Calculated properties

With r2SCAN, we obtain for ReRuIr4 intermetallic (No. 10) a V/N of 14 Å³ per atom.
Calculations on Ba4Sn (I4/m) with PBEsol yield a V/N of 49 Å³ per atom.
Calculations on the palladium thallium fluoride PdTl2F6 (No. 164) with PET-MAD-S 1.6 (machine-learned potential) yield a V/N of 16 Å³ per atom.
With r2SCAN+D3(BJ)+SOC, we obtain for the barium niobium oxide Ba2Nb5O9 (No. 123) (ε_biax = +2.25% in the (100) plane) a V/N of 14 Å³ per atom. As measured, unstrained Ba2Nb5O9 (P4/mmm) has a volume of 13.29 Å³/atom (diffraction).
With MACE-MPA-0 (machine-learned potential), we obtain for Y3AsOS2 (No. 12) a V/N of 22 Å³ per atom.
With r2SCAN, we obtain for the barium strontium cobalt oxide BaSrCo2O6 (No. 123) (P4/mmm before relaxation) a V/N of 11 Å³ per atom.
With SevenNet-l3i5 (machine-learned potential), we obtain for AgInSn intermetallic (No. 99) (under 4 GPa pressure) a V/N of 22 Å³ per atom.
With r2SCAN, we obtain for epsilon-FeSi-type nickel monosilicide a V/N of 11 Å³ per atom. Experiment gives NiSi (Pnma) a volume of 12.15 Å³/atom (diffraction).